Compound; Space group; System; Method; Remark; Result; lab value
MgRuSn4; I4/mcm; biaxially strained by -1.2% in the (001) plane; PBE; -; "a-axis length 6.769 angstrom; unit cell dimension c 11.47 angstrom; mass density 7.588 g/cm3; average nearest-neighbor distance 2.856 angstrom; distance from ruthenium to the closest atom in its first coordination shell 2.854 angstrom; longest Ru bond length in the first coordination shell 2.867 angstrom"; unstrained MgRuSn4 (I4/mcm): a = 6.747, c = 11.181 Å (diffraction)
GeZn2O3; P3m1; constrained to the CdZn2O3 lattice; PBE; -; calculated lowest direct band-gap energy E_dir 1.235 eV; -
Ta2CP; P6_3/mmc; -; PBEsol; -; bulk modulus B0 256 GPa; -
Sc2InGaSe6; P-3m1; -; MACE-MPA-0+D3(BJ) (machine-learned potential); -; formation energy -0.91 eV per atom; -
cubic magnesium germanide; -; -; r2SCAN; -; calculated band gap 0.43 eV; band gap 0.57 eV (optical indirect gap)
BaCa2PbSe; P4/mmm; -; RPBE; -; bulk modulus B0 25 GPa; -
AuTe2Cl; Cmcm; -; WC; doubtful; DOS within ~0.2 eV of EF 0.106 states/eV per atom; -
ScTaO4; P21; +1% uniaxial strain along [100]; PBE; -; volume per atom 11.2 Å3/atom; -
Ba3SnTi2O9; P4/mmm; -; MACE-MPA-0 (machine-learned potential); without LO-TO splitting; ω_max(Γ) 653 cm⁻¹; -
L11 PtCu; -; biaxially strained by +2% in the (0001) plane; LDA; doubtful; energy difference ΔE with respect to the unstrained lattice 15.11 meV atom⁻¹; -
AlBNP; Pmm2; -; HSE06; -; calculated band gap 0.75 eV; -
ordered Mg2Cd0.5Zn0.5As2; Pm; -1.5% biaxial (100) strain at constant perpendicular cell length; PET-OMat-S+D3(BJ) (machine-learned potential); -; "energy difference ΔE with respect to the unstrained lattice 4.021 meV atom⁻¹; average in-plane normal stress (+ tensile, − compressive) -2.190 GPa"; -
CoAl3Cu2; P4mm; external pressure of 1.5 GPa; PET-OMat-S (machine-learned potential); -; volume per atom 13.3 Å3/atom; -
ordered Sn0.25Ge0.75S0.5Se0.5; Pm; -; rev-vdW-DF2; -; harmonic average of the effective mass of holes over crystal directions 0.406 mₑ; -
BVC2; P3m1; -; PET-OMat-S (machine-learned potential); without LO-TO splitting; ω_max(Γ) 842 cm⁻¹; -
Ba2TiRuO6; Fm-3m; -; r2SCAN; -; formation energy -2.77 eV per atom; -